First-principles data

DFT (PBE) predicts that cubic KTaO<sub>3</sub> has a heat of formation of -2.67 eV atom⁻¹. In experiments on KTaO3 (Pm-3m), the formation enthalpy is -1408 kJ/mol (perovskite, powder, calorimetry).
vdW-DF-C09 gives Ru<sub>7</sub>Co [Pmmm] a net spin moment of 0.09 μB/atom.
DFT (PBE) gives AuIn [P4/mmm] (initial space group P4/mmm) a heat of formation of -0.12 eV atom⁻¹. In experiments on AuIn (phase not stated), the formation enthalpy is -10.8 kcal/mol (298.15 K).
MACE-MPA-0 (machine-learned potential) predicts that NbMn2 [P63/mmc] (-0.5% uniaxial strain along [11-20]) has a cell volume per atom of 13.1 A^3/atom.
LAK gives rock-salt AlN a cell volume per atom of 8.2 A^3/atom. Experimentally, AlN (P63mc) has a volume of 10.43 Å³/atom (diffraction).
LAK gives In<sub>2</sub>O<sub>3</sub> [C2/m] a calculated E<sub>g</sub>^dir of 1.575 eV. In experiments on In2O3 (bixbyite, Ia-3), the band gap is 2.9 eV (direct).
r2SCAN meta-GGA gives Li<sub>2</sub>NbSe<sub>2</sub> [P-4m2] (P-4m2 ordered phase, 33% dissimilar pairs) a calculated band gap E<sub>g</sub> of 0.00 eV.
DFT-LDA predicts that zinc-blende SnGe has a cell volume per atom of 27.6 A^3/atom.
DFT (PBE) predicts that Ge<sub>3</sub>N<sub>4</sub> [I-43d] has a heat of formation of 0.08 eV atom⁻¹. Experiment gives Ge3N4 (phase not stated) a formation enthalpy of -61.9 kJ/mol (298 K).
DFT (PBEsol) gives MgGeN<sub>2</sub> [P3m1] ((0001) in-plane biaxial strain of +3%) an ε<sub>zz</sub> (z normal to the (0001) plane) of -1.498 %.
DFT (PBE) gives CdZn<sub>3</sub>O<sub>4</sub> [P4/mmm] (remark: doubtful: it includes the strain energy of another functional's geometry) a heat of formation of -1.11 eV atom⁻¹.
DFT (PBEsol) predicts that LaY3O6 [R-3] (R3 order with 12% unlike pairs) has a heat of formation of -3.57 eV atom⁻¹.
HSE06@PBE predicts that InGaN<sub>2</sub> [P6<sub>3</sub>mc] (8 GPa) has a calculated band gap E<sub>g</sub> of 1.50 eV. Experiment gives In0.5Ga0.5N (alloy, wurtzite, P63mc) a band gap of 1.75 eV (film, 295 K, optical absorption).
r2SCAN+rVV10 gives Pb2HfZrO6 [P4/mmm] a heat of formation of -2.74 eV atom⁻¹.
DFT (PBEsol) predicts that CeTi<sub>2</sub>Ge<sub>2</sub>Sb [P4mm] has an electronic density of states near the Fermi level (within about 0.2 eV) of 1.939 states/eV per atom, a spin polarisation near the Fermi level of 41.74 % and a largest on-site spin moment of 0.697 μB.
r2SCAN meta-GGA gives RbKMn<sub>2</sub>F<sub>10</sub> [Pmc2<sub>1</sub>] a net spin moment of 0.43 μB/atom.